Al3InP4 (space group P-43m), +1% uniaxial strain along [001] by DFT (PBEsol) -> V/N 21.7 Å3/atom
Ba2Mn2Sb3Bi (space group I4mm), -1.5% biaxial strain in the (001) plane by PET-OMat-S (machine-learned potential) -> V/N 30.9 Å3/atom
TiMo2N3 (space group P-6m2) by DFT (PBEsol) -> V/N 9.7 Å3/atom
MgZnSi2N4 (space group Pc), at 20 GPa by DFT (PBEsol) -> V/N 9.6 Å3/atom
MgMn2O4 (magnesium manganite) (space group #70) by DFT (PBE) -> V/N 11.2 Å3/atom [experiment: MgMn2O4 (I41/amd): volume 10.88 Å³/atom (diffraction)]
L21 Co2FeSi by SevenNet-l3i5 (machine-learned potential) -> V/N 11.1 Å3/atom
rubidium yttrium titanium oxide (RbYTiO4) (space group #107) by r2SCAN meta-GGA -> V/N 15.9 Å3/atom
lead hafnium titanium oxide (Pb2HfTiO6) (space group #160) by rSCAN -> V/N 13.2 Å3/atom
intermetallic NiCo2Al6 (space group #123), at 4 gigapascals by DFT-LDA -> V/N 13.9 Å3/atom
ordered Sn0.5Ge0.25Si0.25 (space group #115) by PBE+D3(BJ) -> V/N 28.2 Å3/atom
LuAlO3 (LuAP) (space group #194) by DFT (PBE) -> V/N 11.7 Å3/atom
intermetallic Fe4PtNi3 (space group #65) by EAM (force field) -> V/N 11.5 Å3/atom